First-principles data

1. IrKSe₂ (R-3m, rhombohedral), on the lattice of KIrS2: HSE06 hybrid DFT calculated band gap 2.08 eV
2. Mn3Si (P63/mmc), spins up-up-down: DFT (PBEsol) magnetic moment per atom 0.32 μB per atom
3. AlTi₃ (P6₃/mmc, hexagonal): DFT (PBEsol) calculated band gap 0.00 eV; vs measured: band gap 0 eV (metallic, no gap)
4. FeNiTa₃ (Cmme, orthorhombic): PBEsol+DMFT largest long-lived d-shell local moment in the paramagnetic state 1.242 Bohr magnetons, largest instantaneous d-shell magnetic moment 2.077 Bohr magnetons, mass enhancement factor 2.357
5. C₁₂H₈N₂Se₄ (P-1, triclinic): r²SCAN+D3(BJ)-ATM ΔE_f 0.12 eV/atom
6. Al₃BNP₃ (Cm, monoclinic), +2% biaxial strain in the (010) plane: r2SCAN meta-GGA volume 16.1 Å^3/atom
7. Al₂BaHfO₆ (P4/mmm, tetragonal): DFT (PBEsol) conduction-band effective mass 0.53 m0
8. Br₃CsCu (I4/mmm, tetragonal), +2.4% uniaxial strain along [001]: r²SCAN0 (remark: doubtful) calculated band gap 1.29 eV; vs measured: unstrained Br3CsCu (orthorhombic, face-sharing octahedral dimers, C2221): band gap 1.8 eV (powder, 300 K, diffuse reflectance UV-Vis)
9. Pd₅SiTa (P4/mmm, tetragonal): r2SCAN meta-GGA ΔE_f -0.53 eV/atom
10. Co4PtRh3 (R3m), at 2.5 GPa: MACE-MPA-0 (machine-learned potential) volume 13.0 Å^3/atom
11. CClN (I4mm, tetragonal), at 2 GPa: HSE06+D3 volume 20.1 Å^3/atom; vs measured: CClN (Pmmn) at ambient pressure: volume 21.63 Å³/atom (diffraction)
12. Hf₂Ni₄Si₄Zr (Immm, orthorhombic), +1% uniaxial strain along [001]: r2SCAN meta-GGA volume 14.0 Å^3/atom
13. CoGeTi (P-62m, hexagonal): DFT (PBEsol) ΔE_f -0.67 eV/atom
14. MgSe₄Zn₃ (Pm, monoclinic): r2SCAN meta-GGA energy relative to the Cm ordering with 42% unlike pairs -0.969 meV per atom
15. MnSe₄Ta₂ (C2/m, monoclinic), spins up-up-down: v2-sregTM magnetic moment per atom 0.23 μB per atom
16. CaNiO₃ (Pm-3m, cubic): AM05+U (remark: doubtful) magnetic moment per atom 0.01 μB per atom
17. Ca2TiSnPN3 (Pm), +1.2% biaxial strain in the (001) plane: r2SCAN meta-GGA volume 15.2 Å^3/atom
18. NbS₃ (Cmcm, orthorhombic): rVV10 N(E) within ~0.2 eV of E_F 0.273 states/eV per atom
19. Ca₂Cu₂LaScSe₆ (Pm, monoclinic): DFT (PBEsol) ΔE_f -1.47 eV/atom
20. InN₃ScY (Imm2, orthorhombic): PET-OMAD-S+D3(BJ) (machine-learned potential) B_0 185 GPa
21. FeNbTi₃ (C2/m, monoclinic), at 2 GPa: DFT (PBEsol) volume 14.8 Å^3/atom
22. BaFe₂LaO₆ (P4/mmm, tetragonal): DFT-LDA magnetic moment per atom 0.66 μB per atom
23. Cd₆SSe₂Te₃ (Pmm2, orthorhombic): DFT (PBEsol) B_0 47 GPa
24. NiSnN2 (I-42d): r2SCAN meta-GGA density ρ 6.679 g/cm³, average nearest-neighbor distance ⟨d_NN⟩ 1.987 Å, a-axis length 4.628 Å, lattice parameter c 9.536 Å, average distance from the Ni site to its 4 nearest neighbors 1.947 Å